Simulation summary

compound & space group & functional & calculated bandgap [eV] & observed \\
\hline
TaLi3O4 & Pm, monoclinic & DFT-LDA & 1.0 & TaLi3O4 (alloy, Fm-3m): band gap 4.65 eV \\